DFT results

Compound, Space group, Case, Method, Remark, Result, experiment
Ge3 Ni3 Pt1 Si1, Pm, under biaxial strain of -0.8% in the (001) plane, PBEsol, -, distance from Ge to its farthest first-shell neighbor 2.784 Å; lattice strain perpendicular to the (001) planes 0.946 %, -
Na7LiB4O10, P1, -1% biaxial strain in the (001) plane, TPSS, -, calculated lowest direct bandgap 4.149 eV, -
Mg1 O2 Pb1, -, "2D slab, under an in-plane biaxial strain of +1%", PBEsol, -, average nearest-neighbour interatomic distance 2.145 Å; geometric thickness (center to center of the outermost atoms) 10.62 Å; shortest O–neighbor distance in the first coordination shell 2.006 Å; distance from O to its farthest first-shell neighbor 2.327 Å, -
B2 NiMn, Pm-3m, -, PBEsol, -, net magnetic moment μ 2.16 μB per atom, -
Ba2 La1 Na1 O12 Ti4, P-42m, in the unit cell of NaPb2LaTi4O12, PBE, doubtful, effective mass of electrons 0.60 mₑ, -
orthorhombic PtSi, Pnma, +3% biaxial strain in the (100) plane, PBEsol, -, atomic volume 15.4 A^3/atom, unstrained PtSi (Pnma): volume = 14.95 Å³/atom (diffraction)
Ba1 H2 Te2 Ti1, Pmm2, under biaxial strain of +2.25% in the (100) plane, PBEsol, -, atomic volume 19.9 A^3/atom, -
Ca3BaO, Pm-3m, -, revPBE+D3(BJ), -, lowest zone-center optical phonon frequency (negative if imaginary) -144.4 1/cm, -
Cu2 Ga1 In1 O4, P-3m1, -, AM05+U, -, calculated band gap 0.69 eV, -
Au1 O6 Ti2 Y1, Pmn21, -, PBEsol, -, atomic volume 11.7 A^3/atom, -
As1 Ca3 O8 P1, R3m, -, GLLB-SC, doubtful, hole effective mass (harmonic mean over directions) 2.599 mₑ, -
Cd1 Pb1 Se2, P4mm, -, rVV10, -, atomic volume 29.0 A^3/atom, -
Ge3 N8 Si3, Pm, under biaxial strain of +0.75% in the (010) plane, PBEsol, -, unit-cell edge length a 7.903 Å; b-axis lattice constant 2.996 Å; unit-cell edge length c 7.931 Å; density 4.215 g/cc; average nearest-neighbour interatomic distance 1.775 Å; shortest Si–neighbor distance in the first coordination shell 1.736 Å, -
rutile (TiO2), -, shear strain of +3% between the [001] and [100] directions, PBEsol, -, average nearest-neighbour interatomic distance 1.935 Å; shortest Ti–neighbor distance in the first coordination shell 1.935 Å; distance from Ti to its farthest first-shell neighbor 1.978 Å, -
C1 Mo1 W1, P3m1, uniaxial [1-100] strain of -4.5%, PBEsol, -, strain averaged over the two transverse directions 1.245 %, -
Ni8GeSi7, Cm, -0.8% biaxial strain in the (001) plane, PBEsol, -, density of electronic states g(E) within roughly 0.4 eV on either side of the Fermi level 0.274 states/eV per atom; mean in-plane stress (negative in compression) -2.265 GPa, -
tetragonal SrZrO3, I4/mcm, -, SevenNet-0 (machine-learned potential), -, atomic volume 14.4 A^3/atom, SrZrO3 (Pnma): volume = 13.79 Å³/atom (diffraction)
Ge7 Si4 Sn5, P3m1, shear strain of +3% between the [1-100] and [11-20] directions, PET-OMAD-S (machine-learned potential), -, strain energy 1.846 meV/atom; τ_shear 0.783 GPa, -
L12 Ni3Mn, Pm-3m, -, PBE, -, net magnetic moment μ 1.13 μB per atom, "saturation moment per atom = 1.1 μB (Cu3Au(L1_2) type, ordered, extrapolated to 0 K, highest reported value)"
Na2 Nb1 O6 Ta1, P4/mmm, -, r2SCAN+rVV10, doubtful: it includes the strain energy of another functional's geometry, ΔEf -2.87 eV/atom, -
Al1 Ga3 O6, Cm, shear strain of +4.5% between the [100] and [010] directions, GFN1-xTB (tight binding), -, strain energy 5.412 meV/atom; τ_shear 3.482 GPa, -
Co1 Ni1 Rh1, P3m1, -, PBEsol, doubtful, density 10.47 g/cc; average nearest-neighbour interatomic distance 2.470 Å; unit-cell edge length a 2.569 Å; unit-cell edge length c 6.122 Å; avg. NN distance at the Rh site (12 neighbors) 2.569 Å, -
Mo1 N1, P-6m2, in the unit cell of TaN, BLYP, -, density of electronic states g(E) within roughly 0.2 eV on either side of the Fermi level 0.611 states/eV per atom; Fermi velocity averaged over the Fermi surface 5.639 10⁵ m/s, -
hexagonal GeSb4Te7, P-3m1, -, PBE0@PBE, "doubtful: the step to a band edge, which was taken from another method's bands, may not hold here", calculated lowest direct bandgap 0.709 eV, -
Cl1 N1 Pb1 Zn1, P3m1, -, rev-vdW-DF2, -, unit-cell edge length a 3.587 Å; unit-cell edge length c 8.165 Å; density 5.879 g/cc; average nearest-neighbour interatomic distance 2.126 Å; shortest Cl–neighbor distance in the first coordination shell 2.448 Å; distance from Cl to its farthest first-shell neighbor 2.448 Å, -
Bi1 O4 Ta1, P-4m2, -, PBE, -, calculated lowest direct bandgap 1.434 eV, "Bi1 O4 Ta1 (P-1): band gap = 3.06 eV (powder, UV-vis diffuse reflectance)"
C2 Si1 Ti1, P63mc, -, PBE, doubtful, static dielectric constant ε0 23.8, -
Mg1 Se2 Zn1, P3m1, -, PET-MAD-S 1.6 (machine-learned potential), without LO-TO splitting, highest optical phonon frequency at Γ 294 1/cm, -
NbNiAl2, Fm-3m, at 4.5 GPa, RPBE, -, density of electronic states g(E) within roughly 0.2 eV on either side of the Fermi level 1.034 states/eV per atom; Fermi velocity averaged over the Fermi surface 2.744 10⁵ m/s, -
Ba2 Br3 Cl3 Cs2, P-4m2, -, PBE, -, effective mass of electrons 0.44 mₑ, -
HfNb3O8, Immm, -, LDA, -, density of electronic states g(E) within roughly 0.4 eV on either side of the Fermi level 0.490 states/eV per atom, -
Bi1 In1 Se1 Te2, -, 2D slab, PBE0@PBE, -, calculated band gap 1.42 eV, -